Simulation summary

[PBEsol] ordered Ge0.5Si2.5N4 (space group Pm, No. 6), -3.6% (100) biaxial strain, out-of-plane dimension fixed (remark: without LO-TO splitting): top zone-centre optical mode = 1126 cm⁻¹
[Stillinger-Weber (force field)] ordered Cd0.5Hg0.5Se (space group P3m1, No. 156), uniaxial [1-100] strain of +1.2% (remark: without LO-TO splitting): top zone-centre optical mode = 248 cm⁻¹
[PBE] B2 NiSi (space group Pm-3m) (remark: without LO-TO splitting): top zone-centre optical mode = 214 cm⁻¹; vs experiment: NiSi (Pnma): highest zone-centre phonon = 398 cm⁻¹ (film, Raman scattering at room temperature)
[LDA] TiSiO4 (space group Cmmm, No. 65) (remark: without LO-TO splitting): top zone-centre optical mode = 872 cm⁻¹
[PBEsol] ordered AlAs0.8Sb0.2 (space group I-4m2, No. 119), +0.5% (001) biaxial strain (remark: without LO-TO splitting): top zone-centre optical mode = 370 cm⁻¹
[PET-MAD-S 1.6 (machine-learned potential)] rock-salt HfN, keeping the ScN lattice (remark: without LO-TO splitting): top zone-centre optical mode = 522 cm⁻¹
[PET-OMAD-S (machine-learned potential)] wurtzite AlP (space group P6_3mc, No. 186) (remark: without LO-TO splitting): top zone-centre optical mode = 432 cm⁻¹
[rVV10] WMoSe2Te2 (space group P-6m2, No. 187), uniaxial [1-100] strain of +1.5% (remark: without LO-TO splitting): top zone-centre optical mode = 277 cm⁻¹
[rev-vdW-DF2] 2H-WSe2, -1.5% (0001) biaxial strain (remark: without LO-TO splitting): top zone-centre optical mode = 304 cm⁻¹; vs experiment: unstrained WSe2 (P63/mmc): highest zone-centre phonon = 310 cm⁻¹ (resonant Raman scattering)
[PBE] ZrO2 (space group P42/nmc), +1% uniaxial strain along [110] (remark: without LO-TO splitting): top zone-centre optical mode = 612 cm⁻¹; vs experiment: unstrained ZrO2 (tetragonal, P42/nmc): highest zone-centre phonon = 648 cm⁻¹ (powder, Raman spectroscopy)
[MACE-MPA-0+D3(BJ) (machine-learned potential)] LiInBr2I2 (space group P2/m, No. 10) (remark: without LO-TO splitting): top zone-centre optical mode = 252 cm⁻¹
[PET-OMat-S+D3(BJ) (machine-learned potential)] Sn3SSe5 (space group P3m1, No. 156) (remark: without LO-TO splitting): top zone-centre optical mode = 300 cm⁻¹